BaAuGe (No. 42) / r2SCAN / phonon-limited electrical resistivity at 300 K in the lowest-resistivity direction 66.34 uOhm cm
NbOCl3 (P-421m) / r2SCAN / ρ 2.90 g/cm^3 / atomization energy per atom 4.56 eV per atom [lab value: NbOCl3 (P42/mnm): density = 3.05 g/cm³]
LaAl (Cmcm) / isotropic Eliashberg theory in PBEsol / superconducting Tc within the isotropic approximation to Eliashberg theory 0.0 K
Ba2TiSi2O8 (No. 100) / PBEsol / atomic volume 14.5 Å³ per atom [lab value: volume = 14.54 Å³/atom (diffraction)]
LiCaCd (No. 63) / r2SCAN / solar absorptivity of a planar surface 20 % / negative of the ratio of the real to the imaginary part of the permittivity at 633 nm 2.16 / spectral reflectance at 633 nm 81 % / light transmittance τv of a layer of thickness 10 nm under daylight illumination 52 % / reflectance contrast between polarisations at 633 nm 14 points / ωp,mid/ωp,max (principal values) 0.75
Cs2RbTlF6 (No. 225) / r2SCAN / atomic volume 22.2 Å³ per atom
TaO2(ClO2) (No. 11) / r2SCAN / ion-clamped dielectric constant 4.14
ZnTe / r2SCAN / calculated bandgap energy 1.79 eV [lab value: band gap = 2.39 eV (2 K)]
CaH (No. 129) / r2SCAN / intrinsic resistivity at 300 K 11.2 uOhm cm
BaMg3Hg2 (No. 191) / PBEsol / atomic volume 26.2 Å³ per atom
ZnSi3P4 (P2/m), temperature: 300 / Boltzmann equation in PET-MAD, on a structure that the potential relaxed and DFT didn't / κC/(κP + κC) at 300 K (phonon BTE, ML potential) 1 % / 4ph share of the total scattering rate of heat-carrying phonons at 300 K (phonon BTE with an ML potential) 6 % / cutoff MFP giving half of the total lattice thermal conductivity at 300 K by the BTE with a machine-learned force field 151.3 nm
Zr5Ti9S28 (No. 10) / r2SCAN+rVV10 (remark: without LO-TO splitting) / ω_max(Γ) 374 1/cm
PtGaGe (No. 129), wavelength: 1240, thickness: 10 / r2SCAN, from the optical spectrum / intraband plasma frequency 6.42 eV
KScTe2 (R-3m) / DD-r2SCANH with spin-orbit coupling / calculated bandgap energy 1.59 eV
Ce2RuN4 (No. 139) / r2SCAN / ΔEf -1.01 eV per atom
CsLuCdTe2Se (No. 63) / r2SCAN+rVV10 / net magnetic moment μ 0.00 μB per atom